Calculated properties

Crystal; Symmetry; System; Method; Remark; Result; experimental value
MgO; P42/mnm; -; PET-OMAD-S (machine-learned potential); -; average volume per atom 12.5 A^3/atom; MgO (Fm-3m): volume = 9.35 Å³/atom (300 K, diffraction)
ordered Ta0.4Nb0.6C; C2/m; -; LDA; doubtful: it includes the strain energy of another functional's geometry; enthalpy of formation -0.67 eV atom⁻¹; -
HfTiTaN3; P3m1; -; optB86b-vdW; -; average DOS within approximately ±0.2 eV of the Fermi level 0.395 states/eV per atom; -
gallium(III) antimonide; -; two-dimensional structure; LDA+SOC; -; work function φ 4.51 eV; -
Ba2AlTaO6; Fm-3m; -; r2SCAN+rVV10; -; "Voigt–Reuss–Hill shear modulus 109.9 GPa; Hill Young's modulus EH 274.8 GPa; Poisson's ratio (Hill) 0.250; speed of sound (longitudinal, polycrystalline) 6.568 km/s; S-wave velocity of the polycrystalline material 3.791 km/s"; -
Ti2CoNiSi2; Amm2; +3% (010) biaxial strain; MACE-MPA-0 (machine-learned potential); -; average volume per atom 13.4 A^3/atom; -
HfNbO4; I4_1md; -; SevenNet-l3i5 (machine-learned potential); -; "Voigt–Reuss–Hill shear modulus 69.16 GPa; Hill Young's modulus EH 187.2 GPa; elastic stiffness constant C11 398.0 GPa; elastic stiffness constant C12 52.54 GPa; elastic stiffness constant C13 166.2 GPa; elastic stiffness constant C33 359.7 GPa"; -
Al3Cu5; P2/m; on the lattice of Ni3Cu5; revTPSS; -; average DOS within approximately ±0.2 eV of the Fermi level 0.211 states/eV per atom; -